With MACE-MPA-0 (machine-learned potential), we obtain for Na₂CaCl₄ (C2/m) a lowest optical-branch frequency at the BZ center (negative for an imaginary mode) of 54.79 cm-1. With HSE06 hybrid DFT, we obtain for Zr2InC (Cm) a volume of 18.2 Å^3/atom. Calculations on potassium aurate (C2/m) with r2SCAN meta-GGA yield a hole eff. mass (directional harmonic avg.) of 1.653 m_0 and a median energy of optical excitations of 6.316 eV. With DFT (PBEsol), we obtain for silver aluminate (P6₃/mmc) (under uniaxial strain of +2.25% in the [11̄00] direction) a lowest optical-branch frequency at the BZ center (negative for an imaginary mode) of 50.84 cm-1, a directionally averaged lattice thermal conductivity κ_L at 300 K of 36.03 W/(m·K), a lattice thermal conductivity perpendicular to the c axis at 300 K of 37.96 W/(m·K), a lattice thermal conductivity in the c direction at 300 K of 32.19 W/(m·K) and an orientation-averaged phonon thermal conductivity at 300 K for isotopically pure material of 36.48 W/(m·K). With N12, we obtain for Ga₂InAsSb₂ (Imm2) (under uniaxial strain of +1.5% in the [001] direction) an elastic strain energy of 1.065 meV atom⁻¹ and an applied uniaxial stress (σ > 0 for tension) of 0.858 GPa. With DFT-LDA, we obtain for TaRuCo (P6₃/mmc) (under uniaxial strain of +3% in the [0001] direction, other dimensions fixed) a DOS within ~0.2 eV of E_F of 0.676 states/eV per atom, an elastic strain energy of 17.05 meV atom⁻¹ and an applied uniaxial stress (σ > 0 for tension) of 13.41 GPa. Calculations on Be₃Cd₂STe₄ (Cm) with r2SCAN meta-GGA yield an enthalpy of formation of -0.52 eV atom⁻¹. Calculations on bismuth sulfoiodide (C2/m) with rVV10 (remark: without LO-TO splitting) yield a highest phonon wavenumber at q = 0 (without LO–TO splitting) of 262 cm-1. Experiment gives BiSI (Pnma) a highest zone-centre phonon of 284 cm⁻¹ (film, Raman). Calculations on NbFeAs (F4̄3m) with DD-RSH-CAM yield a theoretical E_g (direct) of 2.091 eV. With optB86b-vdW, we obtain for Cd2Pb2AsP2Sb (C2) a DOS within ~0.2 eV of E_F of 0.068 states/eV per atom. Calculations on MgZnO2 (P4/mmm) with DFT (PBEsol) yield a volume of 9.5 Å^3/atom. With r2SCAN meta-GGA, we obtain for Pt₅Au (P4/mmm) (remark: without LO-TO splitting) a highest phonon wavenumber at q = 0 (without LO–TO splitting) of 185 cm-1. Calculations on Ag₃Sb (Pmmn) with PET-OMat-S (machine-learned potential) (remark: without LO-TO splitting) yield a highest phonon wavenumber at q = 0 (without LO–TO splitting) of 130 cm-1. Calculations on Sc₄C₂SbTe (P6̄m2) with DFT (PBEsol) yield a volume of 17.5 Å^3/atom. With r2SCAN meta-GGA, we obtain for PdSiGe (Pmn2₁) a DOS within ~0.2 eV of E_F of 0.324 states/eV per atom. Calculations on TaNiCuSi₂ (I4̄m2) with SG4 (remark: without LO-TO splitting) yield a highest phonon wavenumber at q = 0 (without LO–TO splitting) of 579 cm-1. With r2SCAN meta-GGA, we obtain for Ca3Se2Te (P-3m1) a volume of 28.3 Å^3/atom. Calculations on LaAuO (P4/nmm) with HSE06 hybrid DFT (remark: without LO-TO splitting) yield a highest phonon wavenumber at q = 0 (without LO–TO splitting) of 445 cm-1. Calculations on GeAl₂O₄ (Ama2) with r²SCAN+rVV10 yield an enthalpy of formation of -2.65 eV atom⁻¹. Calculations on SrAu₂Ge₂ (I4/mmm) with r2SCAN meta-GGA yield a ρ(300 K) of 23.9 micro-ohm cm. Calculations on Hf₆Se₅S (P6̄2m) with PET-MAD-S 1.6 (machine-learned potential) yield an enthalpy of formation of -1.25 eV atom⁻¹. With DFT (PBEsol), we obtain for ZrRuAl₂ (F4̄3m) (remark: without LO-TO splitting) a highest phonon wavenumber at q = 0 (without LO–TO splitting) of 342 cm-1. With r2SCAN meta-GGA, we obtain for Ba₆Sr₂MgCa₃ (Imm2) (under uniaxial strain of +0.75% in the [100] direction) a lowest optical-branch frequency at the BZ center (negative for an imaginary mode) of 22.97 cm-1. With r²SCAN+rVV10, we obtain for Sn2Ge2STe2Se (Pm) a volume of 27.5 Å^3/atom. Calculations on MoCo5RhGa (Pmmm) with SevenNet-l3i5 (machine-learned potential) yield a G_VRH of 75.93 GPa, an isotropic Young's modulus in the Voigt–Reuss–Hill (VRH) scheme of 200.8 GPa, a maximum phonon frequency at Γ (simulation cell) of 260.3 cm-1, a formation energy referenced to the P4/mmm phases of MoRh₆Ga and MoCo₆Ga of -0.221 meV atom⁻¹, a Hill-averaged Poisson ratio of 0.322 and a longitudinal wave velocity of the polycrystalline aggregate of 5.485 km s⁻¹. With vdW-DF3-opt1, we obtain for La4AsPBr4 (C2/m) a volume of 31.3 Å^3/atom. Calculations on iron monophosphide (Cmcm) with PET-MAD-S 1.6 (machine-learned potential) (remark: without LO-TO splitting) yield a highest phonon wavenumber at q = 0 (without LO–TO splitting) of 362 cm-1. With r2SCAN meta-GGA, we obtain for Sc₄NbV₃Si₄ (I4̄2m) a crystal density of 4.356 g/cm3, a mean nearest-neighbor separation of 2.632 Å, a lattice parameter along the a axis of 5.321 Å, a cell parameter along the c axis of 14.49 Å, an average distance from Nb to its 8 nearest neighbors of 2.646 Å and an average distance from V to its 8 nearest neighbors of 2.621 Å. With PET-OMat-S (machine-learned potential), we obtain for wurtzite indium antimonide (under uniaxial strain of +0.75% in the [0001] direction) an elastic strain energy of 0.447 meV atom⁻¹ and an applied uniaxial stress (σ > 0 for tension) of 0.520 GPa. Calculations on Sn5PbS2Se4 (C2/m) with optB86b-vdW (remark: doubtful: it includes the strain energy of another functional's geometry) yield an enthalpy of formation of -0.52 eV atom⁻¹. With r2SCAN meta-GGA, we obtain for Ca3AlAsO3 (P63/mmc) (remark: without LO-TO splitting) a highest phonon wavenumber at q = 0 (without LO–TO splitting) of 986 cm-1. Calculations on Ca3SeTe2 (P-3m1) with DFT (PBEsol) yield a theoretical E_gap of 1.29 eV.